DFT results

According to rVV10, SrCaHfAlO₆ (F4̄3m) has a D(E) averaged from about 0.2 eV below to about 0.2 eV above EF of 0.454 states/eV per atom. Experimentally, LaMnSi2 (Cmcm) has a = 4.191, b = 17.68, c = 4.073 Å (powder X-ray diffraction, on the paper's own axes). According to DFT (PBEsol), LaMnSi₂ (Cmcm) (-2% biaxial strain parallel to (100)) has an a-axis length of 4.182 Å, a b lattice parameter of 17.16 Å, a lattice parameter c of 3.912 Å, a D_calc of 5.913 g/cm³, a nearest-neighbor distance averaged over all atoms of 2.511 Å and a minimum first-shell distance around La of 3.077 Å. According to DFT (PBE), MnZnCl₂Br₂ (C2/m) (keeping the MnNiCl₂Br₂ lattice) has a magnetization M of 0.83 μ_B/atom. According to GFN1-xTB (tight binding), ordered Ga₀.₅Al₀.₅P (P3m1) has an elastic stiffness coefficient c44 of 30.40 GPa, a νH of 0.268, a HV (empirical estimate) of 5.671 GPa, an aggregate compressional wave velocity VP of 6.282 km s⁻¹, a vt (polycrystal) of 3.536 km s⁻¹ and a Debye temperature from elastic constants of 418.5 K. At the MACE-MPA-0 (machine-learned potential) level, Mg2SSe (R-3m) shows an average volume per atom of 19.2 A^3/atom. According to DFT (PBEsol), MgCdNF (P3m1) (+1.5% biaxial strain parallel to (0001)) has an a-axis length of 3.562 Å, a lattice parameter c of 5.641 Å, a D_calc of 4.547 g/cm³, a nearest-neighbor distance averaged over all atoms of 2.045 Å, a minimum first-shell distance around F of 2.023 Å and a maximum first-shell bond length around fluorine of 2.023 Å. According to DFT (PBEsol), Si₂GeO₆ (C222) (+0.75% biaxial strain parallel to (001)) has an electron effective mass m* of 0.54 m₀. Measurements on ZrC (Fm-3m) find a bulk modulus of 214.2 GPa (NaCl type (B1), 298 K, sample density 6.118 g/cm3). According to DFT-LDA, rock-salt ZrC (Fm3̄m) has a bulk elastic modulus of 254 GPa. At the r2SCAN meta-GGA level, cubic Li₃Bi (Fm3̄m) (uniaxially strained by -1.5% along [111]) shows an electron effective mass m* of 0.33 m₀. According to DFT (PBE), FeNi₂Nb₄As₈ (P4̄m2) has a magnetization M of 0.08 μ_B/atom. At the EAM (force field) level, TiTaCo₆ (P4/mmm) shows an elastic stiffness coefficient c44 of 99.13 GPa. According to DFT (PBEsol), Ga₇N₂P₅ (R3m) (+1% biaxial strain parallel to (0001)) has an average volume per atom of 17.8 A^3/atom. At the DFT-LDA level, B2NSb (P3m1) (at 2 GPa) (remark: doubtful: the average over energy may be far from the value at the Fermi level itself, and can even change the other way) shows a D(E) averaged from about 0.4 eV below to about 0.4 eV above EF of 0.252 states/eV per atom. According to PET-OMat-S+D3(BJ) (machine-learned potential), Mg₂ZnO₃ (P3̄m1) (uniaxially strained by -0.8% along [0001]) has a strain energy per atom of 0.554 meV per atom and a uniaxial stress (+ tensile, − compressive) of -2.322 GPa. According to SevenNet-l3i5 (machine-learned potential), ordered Ga₀.₈Al₀.₂N (I4̄m2) (+1.5% biaxial strain parallel to (100)) has a strain energy per atom of 5.982 meV per atom and an average in-plane normal stress (+ tensile, − compressive) of 5.489 GPa. According to PBE0@PBE, MgZn₅O₆ (P3m1) (ε_biax = +2% in the (0001) plane, all other strains zero) has a calculated smallest direct gap of 3.337 eV.